{"compound": "Mo3W2", "space_group": "C2/m", "system": "neutral missing Mo atom (site 2 of 2), cell size N_atoms = 25", "method": "GGA-PBEsol", "density of states N(E) averaged over approximately EF ± 0.4 eV [states/eV per atom]": 0.578}
{"compound": "Hf2SiGeO8", "space_group": "Cm", "method": "r²SCAN", "electron band mass [m_e]": 0.75}
{"compound": "NaCuO2", "space_group": "C2/m", "system": "(010) surface, 6.9 Å film", "method": "r²SCAN", "E_vac − E_VBM [eV]": 3.94}
{"compound": "SnHfS4", "space_group": "Imma", "system": "(110)-oriented surface, 7.7 Å thick film", "method": "GGA-PBEsol", "nearest-neighbor distance averaged over all atoms [angstrom]": 2.439, "geometric slab thickness excluding atomic radii [angstrom]": 5.891, "shortest interatomic distance [angstrom]": 2.399}
{"compound": "SnZrPtSe6", "system": "Sn-site Bi in a sheet, 1 out of 4", "method": "RPBE", "work function φ [eV]": 5.60}
{"compound": "2H-GaS", "system": "ultrathin sheet, number of layers: 4", "method": "PBE0@PBE", "electron affinity χ [eV]": 3.36}
{"compound": "bcc Ta", "system": "(001)-oriented surface, 14.8 Å thick film", "lab value": "work function 4.15 eV (single crystal, (001) face)", "method": "r²SCAN", "work function φ [eV]": 3.81}
{"compound": "CuCoSi4", "space_group": "R-3m", "method": "PET-OMat-S (machine-learned potential)", "K0 [GPa]": 132}
{"compound": "ZnSiN2", "space_group": "R3m", "system": "neutral H interstitial, 28-atom supercell, referenced to the pure elements", "method": "vdW-DF-C09", "remark": "doubtful: it includes the strain energy of another functional's geometry", "formation enthalpy [eV]": 1.42}
{"compound": "Mo2S3Se", "space_group": "Pmn21", "system": "neutral missing S atom (site 2 of 3), 24-atom supercell, referenced to the pure elements", "method": "MACE-MPA-0+D3(BJ) (machine-learned potential)", "formation enthalpy [eV]": 3.10}
{"compound": "Zn2MgO3", "space_group": "C2", "method": "GGA-PBE", "atomic volume [Å^3/atom]": 12.4}
{"compound": "SnCa3H2", "space_group": "Cmcm", "system": "(110)-oriented surface, 13.8 Å thick film", "method": "GGA-PBEsol", "E_vac − E_VBM [eV]": 2.87}
{"compound": "Au4PbBi", "space_group": "I-4m2", "system": "In substituting for Bi, under -0.8% of biaxial strain in the (001) plane, 1 in 4", "method": "GGA-PBE", "cell parameter a [angstrom]": 5.697, "c [angstrom]": 8.093, "avg. dopant–NN distance (16 neighbors) [angstrom]": 3.366, "change in average atomic volume [%]": -0.666}
{"compound": "AlScCu2O4", "space_group": "P2/m", "method": "GGA-PBEsol", "cell parameter a [angstrom]": 5.280, "unit-cell parameter b [angstrom]": 3.026, "c [angstrom]": 5.928, "β angle of the conventional unit cell [degrees]": 107.5}
{"compound": "wurtzite HgTe", "space_group": "P63mc", "system": "(10-10)-oriented surface, 15.9 Å thick film", "method": "GGA-PBEsol", "nearest-neighbor distance averaged over all atoms [angstrom]": 2.784, "geometric slab thickness excluding atomic radii [angstrom]": 13.76, "shortest interatomic distance [angstrom]": 2.710}
{"compound": "Bi2Sb4Se3Te6", "space_group": "C2/m", "system": "ultrathin sheet, 1 monolayer", "method": "PET-OMat-S+D3(BJ) (machine-learned potential)", "cleaving energy [J/m2]": 0.38}
{"compound": "beta-Ga2O3", "space_group": "C2/m", "lab value": "band gap 4.6 eV (beta, monoclinic, powder, 300 K, diffuse reflectance)", "method": "PBE+D3(BJ)", "computed bandgap [eV]": 1.89}
{"compound": "PtCu2", "space_group": "Immm", "system": "(110) surface, 10.9 Å film", "method": "RPBE", "remark": "doubtful: it includes the strain energy of another functional's geometry", "surface energy σ [J/m2]": 1.10}
{"compound": "BiNa3O4", "space_group": "P2/c", "system": "Bi-site Ge, 1 out of 4", "method": "GGA-PBEsol", "substitution energy [eV]": -0.70}
{"compound": "CaSrC2As4", "space_group": "Pmmm", "system": "Sr-site La, 1 out of 4", "method": "GGA-PBEsol", "density of states N(E) averaged over approximately EF ± 0.4 eV [states/eV per atom]": 0.273}
{"compound": "Bi15Sb", "space_group": "R3m", "method": "LDA", "remark": "doubtful", "density of states N(E) averaged over approximately EF ± 0.4 eV [states/eV per atom]": 0.193}
{"compound": "SnGeO4", "space_group": "Cmmm", "system": "(010)-oriented surface, 13.1 Å thick film", "method": "GGA-PBE", "remark": "doubtful: it includes the strain energy of another functional's geometry", "surface energy σ [J/m2]": 0.88}
{"compound": "SnIn2Ag9", "space_group": "P-3m1", "method": "MACE-MPA-0 (machine-learned potential)", "formation enthalpy [eV/atom]": -0.03}
{"compound": "V3TiO8", "space_group": "Cmmm", "system": "O-site Cl (site 1 of 3), 1 out of 16", "method": "GGA-PBE", "cell parameter a [angstrom]": 6.393, "unit-cell parameter b [angstrom]": 7.083, "c [angstrom]": 5.810, "avg. dopant–NN distance (3 neighbors) [angstrom]": 2.415, "change in average atomic volume [%]": 8.214}
{"compound": "In4CdZnO8", "space_group": "F-43m", "method": "MACE-MPA-0 (machine-learned potential)", "transverse wave speed cT in a polycrystalline solid [km s⁻¹]": 2.747, "Debye temperature from elastic wave velocities [K]": 381.9}
{"compound": "VGe2Sb", "space_group": "R3m", "system": "(11-20) surface, 5.4 Å film", "method": "PET-MAD-S 1.6 (machine-learned potential)", "surface energy σ [J/m2]": 0.68}
{"compound": "ZrSiC2", "space_group": "P3m1", "system": "neutral missing Zr atom (site 2 of 3), cell size N_atoms = 36", "method": "r²SCAN+rVV10", "remark": "doubtful", "total spin moment ms of the cell [Bohr magnetons]": 0.483, "maximum atom-resolved spin moment [Bohr magnetons]": 0.080}
{"compound": "In2AsSb", "space_group": "R-3m", "system": "(11-20)-oriented surface, 6.2 Å thick film", "method": "GGA-PBE", "surface energy σ [J/m2]": 0.46}
{"compound": "cubic CsPbF3", "space_group": "Pm-3m", "method": "GGA-PBEsol", "K0 [GPa]": 49}
{"compound": "TaWMoN3", "space_group": "R3", "system": "Mn substituting for Mo, 1 in 4", "method": "GGA-PBEsol", "cell parameter a [angstrom]": 4.985, "c [angstrom]": 8.493, "avg. dopant–NN distance (6 neighbors) [angstrom]": 2.222, "change in average atomic volume [%]": -0.681}
{"compound": "Co3Pt2Ni2", "space_group": "I4/mmm", "method": "EAM (force field)", "K0 [GPa]": 188}
{"compound": "cubic PdSe2", "method": "LDA", "density of states N(E) averaged over approximately EF ± 0.4 eV [states/eV per atom]": 0.561}